Calculated properties

copper metasilicate (space group P2/m, #10) by r²SCAN+U+rVV10 -> atomic volume 11.9 Å3/atom [observed: CuSiO3 (R-3): volume = 15.50 Å³/atom (diffraction)]
AlZr₂N MAX phase, (101̄1) face by r²SCAN+rVV10 -> E_surf 1.96 J/m2
Bi₄Li₅S₉ (space group I4/mmm, #139) by r²SCAN+rVV10 -> net spin moment 0.00 μ_B/atom
OsV₂B₂ (space group Pmmn, #59) by r²SCAN -> enthalpy of formation -0.67 eV per atom